First-principles data

PbZrO3 (P4mm, #99) by LDA => volume 14.1 Å³ per atom; vs experiment: PbZrO3 (Pbam): volume = 14.25 Å³/atom (300 K, diffraction)
beta-HgS (F-43m, #216) by Stillinger-Weber (force field) => volume 25.1 Å³ per atom; vs experiment: volume = 25.05 Å³/atom (diffraction)